DFT results

compound	symmetry	system	theory	remark	result	experimental value
In2LiGe (indium lithium germanide)	F-43m	-	DFT (PBEsol)	-	volume 21.5 Å³ per atom	-
TaNb2N3	P21/m	+2% uniaxial strain along [001]	WC	-	density of states within about 0.4 eV of the Fermi level 0.420 states/eV per atom	-
Mo4S3Se5	P3m1	+1.6% biaxial strain in (0001), no Poisson relaxation	GFN1-xTB (tight binding)	doubtful: it relaxed to a cell whose proportions differ from the given one's by over 8%	energy relative to the unstrained cell 5.043 meV/atom; mean in-plane stress, positive in tension 2.533 GPa	-
Al2TeSe	R3m	-	r2SCAN+rVV10	-	volume 28.1 Å³ per atom	-
Pb2RuTaO6 (lead ruthenium tantalum oxide)	Pmm2	-	rev-vdW-DF2	-	density of states within about 0.2 eV of the Fermi level 0.308 states/eV per atom; spin polarisation near the Fermi level -45.31 %; largest spin moment on one atom 0.687 μB	-
intermetallic Au2PdInSn4	P2/m	-	r2SCAN meta-GGA	-	shortest distance from Pd to its first shell of neighbours 2.713 Å; longest distance from Pd to its first shell of neighbours 2.795 Å	-
MnP-type nickel monosilicide	Pnma	-0.5% isotropic strain within the (100) plane	DFT (PBE)	-	longest distance from Ni to its first shell of neighbours 2.697 Å; strain normal to the (100) plane 0.401 %	-
intermetallic Fe2Ga	Cmmm	in the Fe2Sn lattice	DFT (PBEsol)	-	magnetic moment 0.00 μB per atom	-
NbN	Fm-3m	-	AM05	-	density of states within about 0.2 eV of the Fermi level 0.469 states/eV per atom	-
In2Al2S5O	C2	-2% uniaxial deformation along [100]	DFT (PBEsol)	-	longest distance from Al to its first shell of neighbours 2.051 Å; mean transverse strain 0.663 %	-
CaNb2O6 (calcium metaniobate)	P42/mnm	-2.4% isotropic strain within the (001) plane	DFT (PBEsol)	-	electron effective mass 1.17 electron masses	-
SiGe	P-3m1	-	DFT (PBEsol)	-	bulk modulus 81 GPa	-
SnGeSb4S8	P1	-	HSE06@PBE	-	computed smallest direct gap 1.988 eV	-
CuAu-ordered AlGaAs2	-	-1% uniaxial deformation along [100]	DFT-LDA	-	lattice constant c 5.634 Å; density 4.653 g/cm³; mean distance to the nearest neighbour 2.423 Å; shortest distance from As to its first shell of neighbours 2.423 Å; longest distance from As to its first shell of neighbours 2.430 Å; mean transverse strain 0.243 %	-
hexagonal-diamond germanium	-	+3.6% shear deformation between [11-20] and [0001]	AM05	without LO-TO splitting	highest zone-center phonon 298 cm⁻¹	unstrained Ge (4-layer polytype, P63/mmc): highest zone-centre phonon = 299 cm⁻¹ (powder, Raman)
intermetallic PtFe	Pm-3m	in the CoFe lattice	EAM (force field)	-	shear modulus (Hill average) 113.5 GPa; Young's modulus (Hill average) 309.9 GPa; elastic constant C11 464.6 GPa; elastic constant C12 345.3 GPa; elastic constant C44 174.2 GPa; Poisson's ratio (Hill average) 0.366	unstrained PtFe (P4/mmm): shear modulus = 90.5 GPa (293 K, electromagnetic acoustic resonance), Young's modulus = 237.2 GPa (293 K, electromagnetic acoustic resonance), Poisson's ratio = 0.31 (293 K, electromagnetic acoustic resonance)
GeC (germanium carbide)	P3m1	-1.5% isotropic strain within the (0001) plane	r2SCAN meta-GGA	-	lattice constant a 3.178 Å; lattice constant c 13.26 Å; density 6.062 g/cm³; mean distance to the nearest neighbour 1.954 Å; shortest distance from Ge to its first shell of neighbours 1.954 Å; longest distance from Ge to its first shell of neighbours 1.982 Å	-
Sn2BiNbO6 (tin bismuth niobium oxide)	Pmm2	-	rVV10	-	formation energy -1.79 eV per atom	-
W2S3Se	-	2D form, uniaxial Δa/a0 = +3% at fixed transverse dimensions, with a the shortest lattice vector	DFT-LDA	-	energy relative to the unstrained cell 11.01 meV/atom; uniaxial stress, positive in tension 4.094 N/m	-
zinc-blende GaAs	F-43m	-	HSEsol	-	computed smallest direct gap 0.919 eV	band gap = 1.42 eV (300 K)
CdCu2O3	P3m1	-	MACE-MPA-0 (machine-learned potential)	-	bulk modulus 109 GPa	-
ScAlO3 (scandium aluminate)	I4/mcm	-	SevenNet-0 (machine-learned potential)	-	lowest optical phonon at the zone centre (negative if imaginary) -274.3 cm⁻¹	-
ZrSnO4 (zirconium tin oxide)	Cmmm	-	DFT (PBE)	-	computed band gap 2.01 eV	-
1T-chromium diselenide	-	+1.5% biaxial strain in (0001), no Poisson relaxation	DFT-LDA	-	magnetic moment 0.73 μB per atom	-
MnPbO3 (manganese lead oxide)	R-3c	at 2.5 GPa	r2SCAN meta-GGA	-	density of states within about 0.2 eV of the Fermi level 0.258 states/eV per atom; spin polarisation near the Fermi level 84.38 %; largest spin moment on one atom 3.013 μB	-
SrCaZrTiO6	P4/n	+1.2% uniaxial deformation along [110]	PET-OMat-S (machine-learned potential)	-	volume 12.9 Å³ per atom	-
intermetallic Pt2MnGa	Fm-3m	in the Ni2MnGa lattice	r2SCAN meta-GGA	-	magnetic moment 1.03 μB per atom	-
Sc2AlN3 (scandium aluminum nitride)	P-3m1	+0.8% uniaxial deformation along [0001]	r2SCAN meta-GGA	-	energy relative to the unstrained cell 0.899 meV/atom; uniaxial stress, positive in tension 3.803 GPa	-
Zr4Al3C6 (zirconium aluminum carbide)	P63/mmc	at 5 GPa	r2SCAN meta-GGA	-	change in volume -2.261 %	-
Zn2SeTe	P-4m2	-	MACE-MPA-0 (machine-learned potential)	-	volume 26.7 Å³ per atom	-
Lu2Si2O7 (lutetium pyrosilicate)	Fd-3m	+0.5% uniaxial deformation along [110]	r2SCAN meta-GGA	-	density 7.937 g/cm³; mean distance to the nearest neighbour 1.882 Å; shortest distance from Si to its first shell of neighbours 1.811 Å; longest distance from Si to its first shell of neighbours 1.823 Å; mean transverse strain -0.124 %	unstrained Lu2Si2O7 (type C (monoclinic), C2/m): density = 6.1 g/cm³ (powder, X-ray density)
VOCl (vanadium(III) oxychloride)	Pmmn	-	HSE06+D3(BJ)	-	largest spin moment on one atom 1.533 μB	ordered moment = 1.3 μB (for V, 2 K, neutron powder diffraction)